Calculations on tetragonal ordered In<sub>0.5</sub>Al<sub>0.5</sub>Sb (space group P-4m2) with HSE06 hybrid DFT yield a calculated minimum direct energy gap of 1.149 eV.
With HSE06@PBE, we obtain for ZrHfO4 (space group P4/mmm) a calculated minimum direct energy gap of 5.321 eV.
With HSEsol, we obtain for chalcopyrite CuGaSe<sub>2</sub> (space group I-42d) (-1% uniaxial strain along [110]) a calculated minimum direct energy gap of 1.290 eV. When unstrained CuGaSe2 (chalcopyrite, I-42d) is measured, the band gap is 1.68 eV (300 K).
Calculations on high quartz (SiO<sub>2</sub>) (+3% biaxial strain in the (10-10) plane, other dimensions held) with DFT (PBEsol) yield a calculated minimum direct energy gap of 5.278 eV. As measured, unstrained SiO2 (P42/mnm) has an optical gap of 8.75 eV (single crystal, 290 K, optical absorption threshold).
Calculations on trigonal ordered In<sub>0.25</sub>Al<sub>0.75</sub>N (space group P3m1) with HSE06 hybrid DFT yield a calculated minimum direct energy gap of 2.595 eV.
With AM05, we obtain for trigonal La<sub>3</sub>YO<sub>6</sub> (space group P3m1) (+1% biaxial strain in the (0001) plane) a calculated minimum direct energy gap of 3.954 eV.
With GW (G₀W₀@PBE), we obtain for AlN (+1.5% biaxial strain in the (0001) plane, other dimensions held) a calculated minimum direct energy gap of 5.647 eV. Experimentally, unstrained AlN (wurtzite, P63mc) has a band gap of 6.2 eV (300 K, direct).
With DFT (PBEsol), we obtain for fluorite TiO<sub>2</sub> (space group Fm-3m) a calculated minimum direct energy gap of 1.740 eV. In the lab, TiO2 (anatase, I41/amd) shows a smallest direct gap of 3.5 eV.
With r2SCAN meta-GGA, we obtain for cubic Sr<sub>2</sub>ZrTiO<sub>6</sub> (space group Fm-3m) (-3% uniaxial strain along [001]) a calculated minimum direct energy gap of 2.898 eV.
With HSE06 hybrid DFT, we obtain for a nanosheet of Bi<sub>3</sub>InSe<sub>3</sub>Te<sub>3</sub> a calculated minimum direct energy gap of 1.569 eV.
With GLLB-SC, we obtain for Ba2SnTiO6 (space group P4/mmm) (+1.5% biaxial strain in the (001) plane) a calculated minimum direct energy gap of 4.290 eV.
Calculations on tetragonal CaZrO<sub>3</sub> (space group P4mm) with HSE06@PBE yield a calculated minimum direct energy gap of 5.669 eV.
Calculations on trigonal W<sub>3</sub>MoSe<sub>5</sub>Te<sub>3</sub> (space group P3m1) (-0.5% biaxial strain in the (0001) plane) with PW91 yield a calculated minimum direct energy gap of 0.241 eV.
With PBE+D3(BJ), we obtain for rhombohedral Li<sub>2</sub>PNbS<sub>6</sub> (space group R3) a calculated minimum direct energy gap of 0.903 eV.
With rev-vdW-DF2, we obtain for orthorhombic ordered W<sub>0.25</sub>Mo<sub>0.75</sub>Te<sub>2</sub> (space group Pmm2) (-2% uniaxial strain along [001]) a calculated minimum direct energy gap of 0.779 eV.
With PBE+D3(BJ), we obtain for ZnAl2O4 spinel (space group Fd-3m) a calculated minimum direct energy gap of 3.841 eV.
With HSE06@PBE, we obtain for cubic Ba<sub>2</sub>Ta<sub>2</sub>O<sub>7</sub> (space group Fd-3m) (on the lattice of Sr2Ta2O7) a calculated minimum direct energy gap of 2.636 eV.
Calculations on hexagonal BN (space group P-6m2) (+2% biaxial strain in the (0001) plane) with GFN1-xTB (tight binding) yield a calculated minimum direct energy gap of 3.816 eV. Experimentally, BN (hexagonal (layered), P63/mmc) has a smallest direct gap of 6.42 eV (film, 300 K, photocurrent excitation spectroscopy).
Calculations on cubic KNbO<sub>3</sub> (space group Pm-3m) with PBE0 yield a calculated minimum direct energy gap of 4.287 eV.
With rVV10, we obtain for hexagonal LuIn<sub>2</sub>GaO<sub>6</sub> (space group P-6m2) (on the lattice of ScIn2GaO6) a calculated minimum direct energy gap of 1.638 eV.
Calculations on cubic Al<sub>4</sub>PN<sub>3</sub> (space group P-43m) with HSE06 hybrid DFT (remark: doubtful: the step to a band edge, which was taken from another method's bands, may not hold here) yield a calculated minimum direct energy gap of 0.659 eV.
With DFT (PBE), we obtain for rhombohedral ordered Mg<sub>0.125</sub>Zn<sub>0.875</sub>O (space group R3m) a calculated minimum direct energy gap of 0.783 eV.
Calculations on tetragonal SrPbTi<sub>2</sub>O<sub>6</sub> (space group I-42m) with r2SCAN meta-GGA yield a calculated minimum direct energy gap of 2.368 eV.
With DFT (PBEsol), we obtain for tetragonal PbTiO3 (space group P4mm) (-1% biaxial strain in the (110) plane) a calculated minimum direct energy gap of 2.099 eV.